Calculated properties

monoclinic Zr2NiPb (P21/m), keeping the Zr2NiGe lattice by BLYP -> density of electronic states g(E) within roughly 0.2 eV on either side of the Fermi level 1.011 states/eV per atom
tetragonal Sc2NbGaC (P4/mmm) by RPA@r2SCAN -> E_f -0.6 eV/atom
L12 FePd3 (Pm-3m), +3% biaxial strain in the (110) plane by LDA -> density of electronic states g(E) within roughly 0.2 eV on either side of the Fermi level 1.142 states/eV per atom, average band velocity magnitude at E_F 2.607 10⁵ m/s, spin polarisation of the electronic states near the Fermi level -54.59 %, maximum local spin moment 3.149 μB, elastic strain energy 26.53 meV atom⁻¹, average in-plane stress (σ_xx + σ_yy)/2 (tensile > 0) 10.24 GPa; vs experiment: unstrained FePd3 (ordered, Pm-3m): ordered moment 3.1 μB (for Fe)
Nb2Ti3Ir (R-3m) by LDA -> density of electronic states g(E) within roughly 0.2 eV on either side of the Fermi level 1.006 states/eV per atom
SrLaZn2Si2 (P-3m1) by r2SCAN -> electron-phonon resistivity at 300 K 76 μΩ·cm
orthorhombic BaCa2O3 (Immm) by r2SCAN -> hole effective mass (harmonic mean over directions) 0.966 m_0
cubic YZrSn4 (F-43m) by AM05 -> V/N 25 A^3/atom
rhombohedral RbNaLiAs (R3m) by r2SCAN -> E_f -0.6 eV/atom
tetragonal Ru2IrSi3 (P4/mmm) by LDA -> density of electronic states g(E) within roughly 0.2 eV on either side of the Fermi level 0.534 states/eV per atom
tetragonal Cd2SSe (I41/amd), (001) plane strained biaxially by +1.5% by HSE06 -> theoretical minimum direct band gap 1.342 eV, elastic strain energy 3.695 meV atom⁻¹, average in-plane stress (σ_xx + σ_yy)/2 (tensile > 0) 1.757 GPa
orthorhombic SnSi5Ge4 (Imm2) by r2SCAN-L (remark: doubtful: it includes the strain energy of another functional's geometry) -> energy of mixing ΔE_mix (reference states: SnGe9 and SnSi9, both in space group Imm2) 24.57 meV atom⁻¹
orthorhombic Si3Ge2Sn (Imm2) by HISS -> V/N 23 A^3/atom
rhombohedral LaAlO3 (R-3c), +1.2% uniaxial strain along [1-100] by PET-OMat-S (machine-learned potential) -> V/N 11 A^3/atom; vs experiment: unstrained LaAlO3 (R-3c): volume 11.05 Å³/atom (diffraction)
monoclinic CaAg2P (Cm) by HISS -> compression modulus 54 GPa
monoclinic Ca4Au2SbP (P2/m), keeping the Ca4Au2AsP lattice by PBEsol -> density of electronic states g(E) within roughly 0.2 eV on either side of the Fermi level 0.235 states/eV per atom
chalcopyrite-type ZnSiP2, ε_[110] = -3%, uniaxial by vdW-DF2 -> V/N 20 A^3/atom
cubic Sc2AgGa (Fm-3m) by PBEsol -> density of electronic states g(E) within roughly 0.2 eV on either side of the Fermi level 0.838 states/eV per atom, average band velocity magnitude at E_F 2.582 10⁵ m/s
Mg2YBiO6 (R3) by PBEsol -> lowest zone-center optical phonon frequency (negative if imaginary) 162.3 cm-1
orthorhombic RhCu3 (Pmmm) by PBEsol+DMFT -> largest persistent d-electron local moment in the paramagnet 0.217 μB, largest unscreened (instantaneous) d-shell local moment 1.167 μB, quasi-particle mass in units of the bare band mass 1.230
MoTiAl2 (P4/mmm) by r2SCAN -> density of electronic states g(E) within roughly 0.2 eV on either side of the Fermi level 0.575 states/eV per atom, average band velocity magnitude at E_F 4.113 10⁵ m/s
rhombohedral YPdAg4 (R3m) by HSE06 (remark: without LO-TO splitting) -> highest phonon wavenumber at q = 0 (without LO–TO splitting) 259 cm-1
Pd5Zn (Cmmm) by HSE06 -> density of electronic states g(E) within roughly 0.2 eV on either side of the Fermi level 0.613 states/eV per atom
tetragonal LaVO4 (I41/a), starting from the I41/a structure by PET-OMAD-S (machine-learned potential) -> compression modulus 121 GPa; vs experiment: LaVO4 (P21/c): bulk modulus 106 GPa (equation of state)
Mg2NbCu3 (P4/mmm) by PBEsol -> E_f 0.0 eV/atom